Pd3Bi2As (space group Cmc21) by DFT (r2SCAN) => ε″ (interband, 3 eV) 12, ε″ (interband, 5 eV) 7.4
CaMgBi2 (space group P4/nmm) by r2SCAN+rVV10 => Ca 3d PDOS at EF (states/eV/Ca atom) 0.30, Bi 6s PDOS at EF (states/eV/Bi atom) 0.013, Bi 6p PDOS at EF (states/eV/Bi atom) 0.30
Sr5LaMg6 (space group Immm) by DFT (r2SCAN) => ε″ (interband, 0.5 eV) 76, ε″ (interband, 0.75 eV) 38, ε″ (interband, 1 eV) 19, ε″ (interband, 1.25 eV) 13, ε″ (interband, 1.5 eV) 12, ε″ (interband, 2 eV) 12
LaMg2Pd9 (space group P4/mmm) by DFT (r2SCAN) => atomic volume 16.4 Å³/atom
LaIr2Sn2 (space group P4/nmm) by DFT (r2SCAN) => atomic volume 21.9 Å³/atom
Nb4Rh5As5 (space group I-4) by r2SCAN shifted to the HSE06 gap => static refractive index n(0) 4.08, optical permittivity ε_opt 16.6, refractive index at 589 nm 5.27, long-wavelength birefringence 0.010, birefringence at 589 nm 0.125, direct absorption onset at α = 1 μm⁻¹ 1.87 eV
W4Mo5 (space group I4/mmm) by DFT (r2SCAN) => ⟨V_Bader⟩(W) 16.4 Å³, ⟨V_Bader⟩(Mo) 15.2 Å³
Ca2V2O7 (space group P-1) by hybrid DFT (HSE06) => calculated Eg 4.56 eV; vs observed: band gap 2.67 eV (powder, UV-visible absorption edge)